First-principles data

AlNiTi (space group No. 38) | r²SCAN | ΔEf: -0.53 eV/atom
Ca8ZnCo3Si8O28 (space group P-4) | r2SCAN+U | ΔEf: -3.02 eV/atom
cubic Laves phase Ir2Nd | r²SCAN | ΔEf: -0.78 eV/atom [experimental value: formation enthalpy = -202.8 kJ/mol, or -0.7006 eV/atom (powder, direct synthesis calorimetry)]
ZnCo14Fe (space group No. 38) | r²SCAN | ΔEf: 0.03 eV/atom
Rb2PbCeS4 (space group P2/m) | r2SCAN+rVV10 | ΔEf: -1.54 eV/atom
Na3CmI6 (space group No. 5) | r2SCAN+rVV10 | ΔEf: -1.49 eV/atom
C7H14N4O5S (space group No. 1) | r2SCAN+rVV10 | ΔEf: -0.38 eV/atom
SnPtGd (space group No. 62) | r²SCAN | ΔEf: -1.12 eV/atom